Within HISS, orthorhombic LiInSSe (I212121) (uniaxial strain ε = +3% along [100]) is found to have a calculated smallest direct gap of 3.300 eV.
trigonal mercury selenide (P3221) (uniaxial strain ε = -2.25% along [1-100]) was studied in SevenNet-l3i5 (machine-learned potential), where its V/N equals 28.8 Å³ per atom. In experiments on unstrained HgSe (F-43m), the volume is 28.15 Å³/atom (diffraction).
cubic Nb3Ir (Pm-3n) ((001)-plane biaxial strain: +1%, cell clamped out of plane) was studied in HSE06 hybrid DFT, where its DOS within ~0.2 eV of E_F equals 0.389 states/eV per atom, its strain energy per atom equals 6.164 meV per atom and its average in-plane normal stress (+ tensile, − compressive) equals 5.752 GPa.
Au2Ag2Al (I4/mmm) was studied in DFT (PBEsol), where its softest optical mode frequency at q = 0 (negative if unstable) equals 58.01 1/cm, its phonon-limited basal-plane resistivity at 300 K equals 5.737 μΩ-cm, its phonon-limited electrical resistivity ρ_c at 300 K equals 6.909 μΩ-cm, its electron-phonon coupling constant λ equals 0.309 and its average distance an electron travels between collisions at 300 K equals 17.50 nm.
Within DFT (PBEsol), trigonal RbLiTeCl6 (P312) (remark: without LO-TO splitting) is found to have a highest-frequency Γ mode without LO–TO splitting of 304 1/cm.
zinc-blende SiGe (F-43m) was studied in AM05, where its V/N equals 21.5 Å³ per atom.
rhombohedral LiBeP (R-3m) was studied in r²SCAN+D3(BJ), where its CBM effective mass equals 0.32 mₑ.
monoclinic InGa2BAs2P2 (Cm) was studied in HSEsol+SOC, where its V/N equals 19.9 Å³ per atom.
orthorhombic magnesium orthogermanate (Imma) was studied in DFT (PBEsol), where its CBM effective mass equals 0.32 mₑ.
Within non-SCC DFTB (tight binding), 15R-SiC (R3m) (remark: without LO-TO splitting) is found to have a highest-frequency Γ mode without LO–TO splitting of 802 1/cm. When it is measured, the highest zone-centre phonon is 965 cm⁻¹ (15R, Raman).
wurtzite zinc sulfide (P63mc) was studied in WC, where its V/N equals 19.2 Å³ per atom. When it is measured, the volume is 19.81 Å³/atom (diffraction).
monoclinic Na2AcBiSe4 (P2/m) was studied in DFT (PBEsol), where its S-wave velocity of the polycrystalline material equals 1.837 km/s and its θ_D^el equals 200.1 K.
tetragonal OsGa3 (P42/mnm) (under 3 GPa pressure) was studied in r2SCAN meta-GGA, where its volumetric change equals -2.095 %.
Within r2SCAN meta-GGA, trigonal indium(I) sulfide (P-3m1) is found to have a DOS within ~0.2 eV of E_F of 0.283 states/eV per atom and an avg. Fermi velocity v_F of 8.494 10⁵ m/s.
Within r2SCAN meta-GGA, triclinic Sn3Pb5O12 (P1) (remark: without LO-TO splitting) is found to have a highest-frequency Γ mode without LO–TO splitting of 625 1/cm.
orthorhombic germanium disulfide (Ibam) was studied in r²SCAN0, where its calculated VBM–CBM gap equals 3.95 eV. In the lab, GeS2 (amorphous) shows an optical gap of 3.07 eV.
NbPd2 (Cmcm) was studied in HSE06 hybrid DFT, where its calculated VBM–CBM gap equals 0.00 eV.
NaAg3Sr2S4 (Cm) was studied in r²SCAN+rVV10 (remark: doubtful: it includes the strain energy of another functional's geometry), where its heat of formation equals -1.26 eV/atom.
L12 PtPd3 (Pm-3m) was studied in r2SCAN meta-GGA, where its V/N equals 15.0 Å³ per atom.
Within rVV10, trigonal V2S3Te (P3m1) (using the Ge2S3Te cell parameters) is found to have a softest optical mode frequency at q = 0 (negative if unstable) of -129.5 1/cm.
Within r2SCAN meta-GGA, hexagonal YZrCu2Al2 (P-6m2) (using the YZrCu2Ga2 cell parameters) is found to have a softest optical mode frequency at q = 0 (negative if unstable) of 88.34 1/cm.
Within DFT-LDA, rhombohedral Ba2AuCu (R3m) (remark: doubtful: it includes the strain energy of another functional's geometry) is found to have a heat of formation of -0.31 eV/atom.
trigonal Y3AsTe2 (P-3m1) was studied in r²SCAN+SOC, where its calculated VBM–CBM gap equals 0.00 eV.
rhombohedral Pb4SSe3 (R-3m) was studied in r²SCAN50+SOC, where its calculated smallest direct gap equals 1.779 eV.
Within TM, tetragonal Ba2SeS (P4/mmm) is found to have a V/N of 34.2 Å³ per atom.
trigonal Ca2SnTe3 (P-3m1) was studied in r2SCAN meta-GGA, where its calculated VBM–CBM gap equals 1.61 eV.
hexagonal LuSc3N4 (P-6m2) was studied in DFT (PBEsol), where its Hill shear modulus equals 67.66 GPa, its E_Hill equals 178.5 GPa, its elastic stiffness constant C11 equals 219.3 GPa, its elastic stiffness constant C12 equals 170.3 GPa and its elastic stiffness constant C13 equals 83.33 GPa.
NaCaBN2 (I-4m2) was studied in r2SCAN meta-GGA, where its heat of formation equals -1.06 eV/atom.
CrCu4In (F-43m) was studied in DFT (PBEsol), where its DOS within ~0.2 eV of E_F equals 0.453 states/eV per atom, its spin polarization around the Fermi energy equals 15.37 %, its Hill shear modulus equals 53.00 GPa, its E_Hill equals 140.4 GPa, its elastic stiffness constant C11 equals 186.8 GPa and its elastic stiffness constant C12 equals 106.2 GPa.
monoclinic ZnHg2TeSSe (P21) was studied in r2SCAN meta-GGA, where its heat of formation equals -0.40 eV/atom.
monoclinic CdInGaSe2Te2 (C2) (under 2 GPa pressure) was studied in HSEsol, where its calculated smallest direct gap equals 1.812 eV.
Within PET-MAD-S 1.6 (machine-learned potential), monoclinic Na2ThAu2Se4 (C2/m) (remark: without LO-TO splitting) is found to have a highest-frequency Γ mode without LO–TO splitting of 192 1/cm.